1. paraelectric NbLiO<sub>3</sub> [R-3c, rhombohedral], 8 GPa: PBEsol cell volume per atom 10.1 Å³/atom [experimental value: NbLiO3 (R-3c) at ambient pressure: volume 10.29 Å³/atom (diffraction)]
2. WTeO6 [R-3]: PBE (remark: doubtful) birefringence (n<sub>e</sub> − n<sub>o</sub>) 0.067
3. InGe<sub>2</sub>SbS<sub>5</sub>, 2D form, +3.6% in-plane biaxial strain: HSE06@PBE (remark: doubtful) CBM depth below vacuum 4.97 eV
4. BiRbO<sub>2</sub> [R-3m, rhombohedral]: MACE-MPA-0 (machine-learned potential) C44 29.24 GPa, Poisson's ratio from the Hill-averaged bulk and shear moduli 0.274, polycrystalline P-wave velocity 3.967 km/s, transverse sound velocity v<sub>t</sub> of the polycrystalline aggregate 2.215 km/s, Debye temperature (elastic) 273.6 K
5. TaAgAs<sub>2</sub> [R-3m, rhombohedral]: PET-OMAD-S (machine-learned potential) ΔH<sub>f</sub> -0.04 eV atom⁻¹
6. Sn<sub>2</sub>Li<sub>2</sub>C<sub>3</sub> [R3m, rhombohedral]: PBE cell volume per atom 14.6 Å³/atom
7. Ba2OsAlO6 [Fm-3m]: r2SCAN (remark: not the ground state) a-axis lattice constant 7.914 Å, ρ<sub>calc</sub> 7.878 g/cm3, average nearest-neighbour interatomic distance 2.134 Å
8. Ca<sub>2</sub>H<sub>2</sub>ClBr [P4mm, tetragonal], (001) plane strained biaxially by -1%: PBE+D3(BJ) out-of-plane strain ε<sub>⊥</sub> for the (001) orientation 1.898 %
9. SnGeS2, sheet, +0.75% uniaxial strain in its plane, at right angles to a shortest lattice vector: LDA CBM depth below vacuum 4.16 eV
10. Bi<sub>2</sub>SrO<sub>6</sub> [P-31m, trigonal]: PBEsol average electron effective mass 0.38 m_0
11. NbZr<sub>6</sub>N<sub>7</sub> [R-3m, rhombohedral], (0001) plane strained biaxially by -1.5%, remaining dimensions unchanged: AM05 electronic density of states near the Fermi level (within about 0.4 eV) 0.315 states/eV per atom
12. In<sub>2</sub>CuCo [P4/mmm, tetragonal]: SevenNet-0 (machine-learned potential) (remark: not the ground state; doubtful: it relaxed to a cell whose proportions differ from the given one's by over 8%) C44 31.57 GPa, Poisson's ratio from the Hill-averaged bulk and shear moduli 0.422
13. alpha-MnAs [P63/mmc]: MACE-MPA-0 (machine-learned potential) cell volume per atom 16.5 Å³/atom [experimental value: MnAs (Pnma): volume 16.73 Å³/atom (diffraction)]
14. GaAgPtMg [F-43m, cubic]: PBEsol a-axis lattice constant 6.333 Å, ρ<sub>calc</sub> 10.38 g/cm3, average nearest-neighbour interatomic distance 2.742 Å, distance from platinum to the closest atom in its first coordination shell 2.742 Å, longest Pt bond length in the first coordination shell 2.742 Å
15. Zn2ZrTiO6 [C2/m]: PBE harmonic mean of the directional hole effective masses 0.891 m_0
16. Co<sub>3</sub>N [P6<sub>3</sub>22, hexagonal]: PET-OMat-S (machine-learned potential) ΔH<sub>f</sub> 0.05 eV atom⁻¹
17. SnSiO<sub>4</sub> [Cmmm, orthorhombic], (001) plane strained biaxially by -3%, remaining dimensions unchanged: PBEsol lowest optical-branch frequency at the BZ center (negative for an imaginary mode) 81.36 cm^-1, ⟨ε<sub>∞</sub>⟩ 3.883
18. Al<sub>2</sub>GaInP<sub>4</sub> [R3m, rhombohedral]: r2SCAN+D4 calculated bandgap energy 1.58 eV
19. NbTaP<sub>2</sub> [P3m1, trigonal]: LDA (VWN) mean Fermi velocity ⟨v<sub>F</sub>⟩ 2.233 10⁵ m/s
20. cubic SnBaO<sub>3</sub> [Pm-3m, cubic], Pmmm prior to relaxation: PBE ΔH<sub>f</sub> -2.17 eV atom⁻¹
21. In<sub>2</sub>Ba [P4/nmm, tetragonal], ε_[110] = -1.5%, uniaxial: PBEsol cell volume per atom 32.9 Å³/atom
22. Mg4CoPt4Sn6 [R3m]: PBE a-axis lattice constant 4.474 Å, unit cell dimension c 55.16 Å
23. ZnPbSSe [P3m1, trigonal]: PBE average electron effective mass 0.14 m_0
24. Zr<sub>2</sub>HfGeO<sub>8</sub> [C222, orthorhombic]: PBEsol calculated bandgap energy 3.74 eV
25. W<sub>3</sub>Ge<sub>2</sub>Si<sub>4</sub> [Cm, monoclinic], (100) plane strained biaxially by +2.25%, remaining dimensions unchanged: r2SCAN average nearest-neighbour interatomic distance 2.622 Å, distance from tungsten to the closest atom in its first coordination shell 2.573 Å, longest W bond length in the first coordination shell 2.768 Å
26. GeSiO<sub>4</sub> [Cmmm, orthorhombic], (001) plane strained biaxially by +2%, remaining dimensions unchanged: PBE+D3(BJ) strain energy per atom 10.14 meV/atom, direction-averaged in-plane stress σ<sub>ip</sub> (positive for tension) 9.264 GPa
27. Al<sub>3</sub>LuO<sub>6</sub> [R3, rhombohedral], ε_[1-100] = +1.6%, uniaxial: PBE cell volume per atom 9.9 Å³/atom
28. SiGeP<sub>2</sub>O [P2<sub>1</sub>, monoclinic], (010) plane strained biaxially by +1.5%: r2SCAN a-axis lattice constant 6.061 Å, lattice parameter b 5.930 Å, unit cell dimension c 6.137 Å, ρ<sub>calc</sub> 3.010 g/cm3, average nearest-neighbour interatomic distance 1.922 Å, distance from germanium to the closest atom in its first coordination shell 1.831 Å
29. beta-Zr [Im-3m, cubic], 1 GPa: rSCAN cell volume per atom 22.6 Å³/atom [experimental value: Zr (Im-3m) at ambient pressure: volume 23.72 Å³/atom (diffraction)]
30. SnTiCa<sub>2</sub>O<sub>6</sub> [Fm-3m, cubic]: rigid-ion Morse (force field) lowest optical-branch frequency at the BZ center (negative for an imaginary mode) -190.2 cm^-1
31. cubic PbTiO3 [Pm-3m], started as Pmmm: LDA (remark: doubtful: it includes the strain energy of another functional's geometry) total-energy difference E − E_P4mm -9.83 meV/atom
32. VPb<sub>2</sub>ScO<sub>6</sub> [Amm2, orthorhombic]: LDA a-axis lattice constant 7.538 Å, lattice parameter b 5.761 Å, unit cell dimension c 5.955 Å, ρ<sub>calc</sub> 7.786 g/cm3, average nearest-neighbour interatomic distance 1.941 Å